Simulation summary

S2 Te3 Zn5 (Imm2) by HSE → density 5.123 g/cm³, mean distance to the nearest neighbour 2.467 Å, lattice constant a 4.145 Å, lattice constant b 20.84 Å, lattice constant c 5.808 Å, mean distance from Zn to its 4 nearest neighbours 2.542 Å
C3 Ta1 Ti2 (P4/nmm) by GGA-PBEsol → resistivity from phonons at 300 K (in the basal plane) 19.65 μΩ cm, resistivity from phonons at 300 K (along c) 30.00 μΩ cm, electron-phonon coupling constant λ 0.482, electrons' mean free path at 300 K 6.570 nm
strontium zinc oxide (P3₁21) by r²SCAN → formation energy -2.30 eV/atom
Föppl-structure lithium peroxide, -1% uniaxial deformation along [112̄0] by DD-RSH-CAM → calculated band gap 6.98 eV; vs measured: unstrained LiO (P63/mmc): optical gap 3.0 eV (powder, 295 K, UV/Vis diffuse reflectance)
MgGa2Se4 (I-4) by r²SCAN → elastic Debye temperature 245.1 K
Ag2 Si1 Te3 (P2₁/c) by DFT-LDA (remark: doubtful: it includes the strain energy of another functional's geometry) → formation energy 0.00 eV/atom
Lu1 O8 Ta1 Ti2 (I4̄m2) by GGA-PBEsol (remark: without LO-TO splitting) → highest zone-center phonon frequency 900 cm-1
lutetium orthovanadate (Cmcm) by HSE → calculated smallest direct gap 4.868 eV; vs measured: LuVO4 (I41/amd): optical gap 3.76 eV (at an unstated temperature, by optical absorption, on a single crystal)